Calculated properties

compound, symmetry, functional, remark, formation enthalpy [eV per atom], expt.
CdMgS2, "P3m1, trigonal", MACE-MPA-0+D3(BJ) (machine-learned potential), -, -1.09, -
cubic perovskite F3KYb, -, r2SCAN, doubtful: two programs disagree under PBEsol, -3.97, -
CCdCsFO3, "P-6m2, hexagonal", SevenNet-0+D3(BJ) (machine-learned potential), -, -1.75, -
CrMn3S6, "R-3, rhombohedral", PBEsol, -, -0.68, -
Ga2Pt2ScSr, "P-3m1, trigonal", PBEsol, -, -0.96, -
Cd4Se3Te, P4/mmm, MACE-MPA-0 (machine-learned potential), doubtful: it includes the strain energy of another functional's geometry, -0.42, -
Au2CoInPd, "P3m1, trigonal", r2SCAN, doubtful: it includes the strain energy of another functional's geometry, -0.06, -
UPdAu4, F-43m, vdW-DF-cx, -, -0.04, -
Au4Cd3Zr2, "P-3m1, trigonal", SOGGA, -, -0.38, -
CO2, "P42/mnm, tetragonal", HSE06, doubtful: it includes the strain energy of another functional's geometry, 0.25, -
Al2Fe3Ge, "R-3m, rhombohedral", WC, not the ground state; doubtful: it includes the strain energy of another functional's geometry, -0.23, -
CrCs3O8, "I-42m, tetragonal", BLYP, doubtful: it includes the strain energy of another functional's geometry, -1.15, -
CoRhRu6, "Pm-3, cubic", PBEsol, -, 0.40, -
PtRuW2, "Pmmm, orthorhombic", HSE06, doubtful: it includes the strain energy of another functional's geometry, -0.15, -
GeSe, "Pm-3m, cubic", SCAN+rVV10, -, 0.23, "GeSe (Pnma): formation enthalpy -50.3 kJ/mol (298.15 K, fluorine combustion calorimetry)"
AgCdLiS4Si, "I-4, tetragonal", PBEsol, -, -0.73, -
Cu2LaLuO6, "R32, rhombohedral", optB88-vdW, doubtful: it includes the strain energy of another functional's geometry, -2.25, -
AuBiLi2, "Cmcm, orthorhombic", WC, -, -0.39, -
CaNiO3, "Pm-3m, cubic", PBEsol, doubtful, -1.56, -
Sb3Sc4Se, "Cmmm, orthorhombic", PBEsol, -, -1.15, -
TiTa3SSe7, Pm, OFR2, doubtful: it includes the strain energy of another functional's geometry, -0.96, -
CuTa, "Cmcm, orthorhombic", OFR2, -, 0.11, -
GeS4Se2Sn2, "C2/m, monoclinic", LDA, doubtful: it includes the strain energy of another functional's geometry, -0.41, -
InN, "P42/mnm, tetragonal", AM05, -, -0.01, "InN (P63mc): formation enthalpy -17 kJ/mol, or -0.089 eV/atom (298 K, Barin thermochemical tables)"
Au5Mn3, "P4/mmm, tetragonal", PET-OMat-S (machine-learned potential), -, -0.12, -
Ca2O6TaZr, "R3, rhombohedral", r2SCAN, -, -3.34, -
KNi2IO6, R3, HSE06, not the ground state, -0.94, -
AlMnO6Sc2, "R3, rhombohedral", r2SCAN, -, -3.23, -
Fr2AsOF5, I4mm, LDA, -, -2.53, -
GaSe2V, "R-3m, rhombohedral", PBEsol, -, -0.47, -
La2Pd2ZnCd, P-3m1, r2SCAN, -, -0.65, -
Al3CrNi2O8, "R-3m, rhombohedral", HSE06, doubtful: it includes the strain energy of another functional's geometry, -2.55, -